Computed values

Compound	Symmetry	Theory	Formation energy [eV per atom]	observed
NaYSi2N4	I-4	DFT (r2SCAN)	-1.34	-
KVTeO6	P3, No. 143	DFT (r2SCAN)	-1.81	-
K2Li5Pt10	Amm2, No. 38	DFT (PBE)	-0.49	-
Tb2Mo4Al3C3	C2/m, No. 12	DFT (r2SCAN)	-0.45	-
ThTiF8	Amm2, No. 38	r2SCAN+rVV10	-4.00	-
TaW	P4/nmm, No. 129	DFT (PBE)	-0.08	-
Cu3Au-type Pd3Pb	-	r2SCAN+rVV10	-0.33	formation enthalpy -118 kJ/mol (give or take 0.032, by direct synthesis calorimetry)
NdGaO3	Pnma	DFT (r2SCAN)	-2.93	-